Calculated properties

rev-vdW-DF2 run on monoclinic disodium octaborate (Na2B8O13) (P2_1/c, monoclinic) finished: mean atomic volume = 10.5 Å^3/atom [observed: volume 10.60 Å³/atom (diffraction)]